Experimentally, unstrained SZn (4-layer polytype, P63mc) has a volume of 19.81 Å³/atom (diffraction). When 4H-SZn (+2.4% (0001) biaxial strain) is calculated with Stillinger-Weber (force field), the volume per atom is 20 Å3/atom.
We ran HSEsol on tetragonal AgAlCd2Te4 in I-42m, tetragonal (pressure: 1.5 GPa) and found that its computed band-gap energy is 1.9 eV.